Calculated properties

At the PBE level, C49 TiSi$_{2}$ (remark: doubtful: it includes the strain energy of another functional's geometry) shows a ΔH$_{f}$ of -0.6 eV per atom. As measured, TiSi2 (Fddd) has a formation enthalpy of -171 kJ/mol (solute-solvent drop calorimetry). According to PBE, Mg$_{2}$H$_{4}$MoWO$_{10}$ (P1, No. 1) (remark: doubtful: it includes the strain energy of another functional's geometry) has an excess enthalpy over a mechanical mixture of P$\bar{1}$ MgH$_{2}$MoO$_{5}$ and P$\bar{1}$ MgH$_{2}$WO$_{5}$ of 0.012 meV per atom. At the LDA level, SiGe (Iba2, No. 45) (remark: doubtful: it includes the strain energy of another functional's geometry) shows an alloy formation energy referenced to the Ia$\bar{3}$ phases of silicon and germanium of 15.42 meV per atom. At the PBEsol level, the (10-10) surface of TaN (P63/mmc) (12.5 Å film) shows a D(E) averaged from about 0.2 eV below to about 0.2 eV above E$_{F}$ of 0.291 states/eV per atom. According to PBEsol, a (0001)-cut slab of FeRu$_{3}$ (about 8 Å thick, with Rh for the outermost Fe) (remark: doubtful) has a mean nearest-neighbor separation of 2.540 Å, a vertical distance between the top and bottom atoms of 6.352 Å and a first-neighbor distance from a substitutional site to the film's host atoms of 2.611 Å. According to PBE, a neutral Zn interstitial in MgZn2Te3 (Pmm2) (24-atom cell) has a largest displacement of a host atom of 0.178 Å. According to LDA, a neutral S vacancy (site 4 of 7) in Mo3VS7Se (Cm) (24-atom cell) has a D(E) averaged from about 0.4 eV below to about 0.4 eV above E$_{F}$ of 0.346 states/eV per atom. According to PBE, the (0 1 0) surface plane of CoNiB$_{2}$ (Pmc2$_{1}$, No. 26) (11.7 Å film) has a WF of 5.0 eV. At the r²SCAN level, Ag on a lattice site in fcc Cu (1 in 27) shows a D(E) averaged from about 0.4 eV below to about 0.4 eV above E$_{F}$ of 0.271 states/eV per atom. At the HSE06 level, an atomically thin sheet of WMoS$_{4}$ (remark: doubtful: the step to a band edge, which was taken from another method's bands, may not hold here) shows an ionization energy of 6.2 eV. According to PBEsol+U, the (1 1 0) surface plane of NbFeSb (F$\bar{4}$3m, No. 216) (12.6 Å film) (remark: doubtful: it includes the strain energy of another functional's geometry) has a specific surface energy of 2.2 J m-2. According to PBEsol+D3(BJ)-ATM, an atomically thin sheet of TlGaTeS (R3m, No. 160) (4 layers) has a WF of 4.4 eV. At the PBE level, Al4P3Sb (Cm) shows a ΔH$_{f}$ of -0.5 eV per atom. According to r2SCAN+rVV10, Sb substituting for S (site 1 of 3) in TiSnS3Se (P3m1) (under +1.6% of biaxial strain in the (0001) plane, 1 in 12) (remark: doubtful) has a total spin moment m$_{s}$ of the cell of 0.244 μB and a highest spin magnetic moment among all atomic sites of 0.061 μB. According to WC, a (100)-cut slab of RhGe (about 9 Å thick, with Si for the outermost Ge) has a D(E) averaged from about 0.2 eV below to about 0.2 eV above E$_{F}$ of 0.606 states/eV per atom. At the LDA level, the (1 0 0) surface plane of Ti$_{3}$CN$_{2}$ (C2/m, No. 12) (9.0 Å film) shows a D(E) averaged from about 0.2 eV below to about 0.2 eV above E$_{F}$ of 0.427 states/eV per atom. At the PBE level, the (100) surface of MgZnHgTe3 (Imm2) (4.5 Å film) shows an electron affinity (EA) of 3.0 eV. At the PBE level, ScInAl$_{2}$O$_{6}$ (R3, No. 146) shows a polycrystalline longitudinal sound velocity of 7.757 km/s, a polycrystalline shear wave velocity of 4.367 km/s and a Debye temperature from elastic constants of 664.9 K. According to AM05, SnPbSe2 (P4/mmm) has a largest normal-mode wavenumber at the simulation cell's Brillouin-zone center of 98.60 cm^-1. At the PBE level, WMoAl$_{10}$ (P312, No. 149) shows an a of 4.913 Å and a c-axis length of 8.879 Å. According to mBJ, the neutral Mn vacancy in MnNiF$_{4}$ (Cmmm, No. 65) (24-atom cell) (remark: not the ground state; doubtful) has a computed largest eigenvalue gap in the neighborhood of the Fermi level of 1.519 eV. At the PBEsol level, Na$_{4}$Br$_{3}$Cl (Pm$\bar{3}$m, No. 221) shows a direction-averaged optical dielectric constant of 2.841, a mean long-wavelength refractive index of 1.685 and an optical birefringence (extraordinary minus ordinary) of 0.000. At the PBEsol level, the (1 0 0) surface plane of Sr$_{2}$TiSnO$_{6}$ (I4/m, No. 87) (8.5 Å film) (remark: doubtful: it includes the strain energy of another functional's geometry) shows a specific surface energy of 1.1 J m-2. According to r²SCAN, a sheet of 3R-MoS2 (R3m) (1 layer) has an ionization energy of 6.1 eV. When MoS2 (2H monolayer, P63/mmc) is measured, the ionisation energy is 6.02 eV (monolayer, UPS).